Calculated properties

According to r²SCAN, the Ta-In compound Ta2In3 (P4/m, #83) has a bulk modulus K of 126 GPa.
At the EAM (force field) level, PdCo4 (C2/m) shows a bulk modulus K of 174 GPa.
According to Stillinger-Weber (force field), Cd5Zn2Se2Te5 (R3m, #160) has a bulk modulus K of 49 GPa.
According to MACE-MPA-0+D3(BJ) (machine-learned potential), YGaB2O6 (R-3) has a bulk modulus K of 160 GPa.
According to HSEsol, the La-Au-Al compound LaAuAl (C2/m, #12) has a bulk modulus K of 63 GPa.
At the PBEsol level, Rb2MgCl2Br2 (I4/mmm, #139) shows a bulk modulus K of 21 GPa.
At the SG4 level, Cu2CdSiSe2Te2 (Fmm2, #42) shows a bulk modulus K of 62 GPa.
At the PBEsol level, In5AlAs4Sb2 (P3m1, #156) shows a bulk modulus K of 52 GPa.
According to PET-OMat-S (machine-learned potential), the Co-In compound Co2In3 (P-3m1, #164) has a bulk modulus K of 97 GPa.
At the PBEsol level, U3Si (I4/mmm) shows a bulk modulus K of 162 GPa. Experimentally, U3Si (I4/mcm) has a bulk modulus of 101.8 GPa.
According to MACE-MPA-0 (machine-learned potential), SbAlAs2 (P3m1) (remark: doubtful: the cell is unstable against strain in DFT) has a bulk modulus K of 33 GPa.
According to MACE-MPA-0 (machine-learned potential), LiLuNiSi (F-43m) (on the lattice of LiScNiSi) has a bulk modulus K of 165 GPa.
According to PBEsol, La3Mn2O7 (lanthanum manganese oxide) (I4/mmm, #139) (remark: doubtful) has a bulk modulus K of 166 GPa.
At the PBEsol level, BaCdBiBr (barium cadmium bismuth bromide) (P4/nmm, #129) shows a bulk modulus K of 30 GPa.
According to SevenNet-0 (machine-learned potential), the Ti-Cu-Rh compound Ti4CuRh (P4/mmm, #123) has a bulk modulus K of 140 GPa.
According to r²SCAN, V2CrMn (Fm-3m) has a bulk modulus K of 248 GPa.
At the PBEsol level, BaSn3S4 (barium tin sulfide) (Cmmm, #65) (on the lattice of BaPb3S4) shows a bulk modulus K of 46 GPa.
At the PET-OMat-S+D3(BJ) (machine-learned potential) level, wurtzite InN (P63mc) shows a bulk modulus K of 129 GPa. In the lab, it shows a bulk modulus of 126 GPa (powder).
At the MACE-MPA-0 (machine-learned potential) level, the Zr-Ir-Al compound ZrIr6Al (P4/mmm, #123) shows a bulk modulus K of 279 GPa.
At the PET-OMAD-S (machine-learned potential) level, ordered Ga0.625Al0.375Bi (R3m, #160) shows a bulk modulus K of 40 GPa.
At the PET-OMat-S (machine-learned potential) level, the Mg-Pd-Cu compound Mg4PdCu2 (R-3m, #166) shows a bulk modulus K of 59 GPa.
According to PBEsol, AgAu2InSb2 (silver gold indium antimonide) (P-4m2, #115) has a bulk modulus K of 88 GPa.
At the r²SCAN level, Ta3NbW2C3 (P3m1) shows a bulk modulus K of 282 GPa.
At the PET-OMat-S (machine-learned potential) level, Zr3MoSe6 (zirconium molybdenum selenide) (R-3, #148) shows a bulk modulus K of 72 GPa.